{"compound": "CoZr3O4F6", "space_group": "Fm-3m", "method": "PBE+U", "length of lattice vector a [angstrom]": 10.82}
{"compound": "Pb2SSe", "space_group": "R-3m, No. 166", "system": "under uniaxial strain of -1% in the [1-100] direction", "method": "PET-MAD-S 1.6 (machine-learned potential)", "mean atomic volume [Å3/atom]": 28.0}
{"compound": "Zn2SSe", "space_group": "P3m1, No. 156", "system": "+2.25% (0001) biaxial strain", "method": "DFT (r2SCAN)", "length of lattice vector a [angstrom]": 3.990, "c-axis lattice parameter [angstrom]": 6.331, "crystal density [g/cc]": 4.599, "mean distance to the closest neighbouring atom [angstrom]": 2.385, "min. Zn–1NN distance [angstrom]": 2.341, "maximum distance from Zn to its first-shell neighbors [angstrom]": 2.464}
{"compound": "B2 NiAl", "system": "at 4 gigapascals", "method": "EAM (force field)", "mean atomic volume [Å3/atom]": 11.1, "measured": "NiAl (Pm-3m) at ambient pressure: volume = 11.96 Å³/atom (diffraction)"}
{"compound": "Ba2PbSn3O9", "space_group": "P4/mmm", "method": "DFT (PBE)", "electron band mass [m_e]": 0.17}
{"compound": "GeGa4Te7", "space_group": "P-3m1, No. 164", "method": "LAK", "DOS near EF (about ±0.4 eV) [states/eV per atom]": 0.370}
{"compound": "Ga4AlN5", "space_group": "I-4m2, No. 119", "system": "+0.75% (100) biaxial strain", "method": "DFT (PBE)", "mh* (harmonic average over directions) [m_e]": 0.402, "strain energy per atom [meV per atom]": 1.491, "mean biaxial stress (tension positive) [GPa]": 2.872}
{"compound": "AgAu3S2", "space_group": "C2/m, No. 12", "method": "DFT (PBE)", "enthalpy of formation [eV per atom]": 0.10}